Task: estimate the PBEsol result for LiInSi2O6 (C2/c).
Answer: lattice parameter a 9.815 Å, unit-cell edge length b 9.121 Å and lattice constant c 5.410 Å
Experimentally, it has a = 9.807, b = 9.055, c = 5.383 Å (powder, 295 K, X-ray diffraction, on the paper's own axes).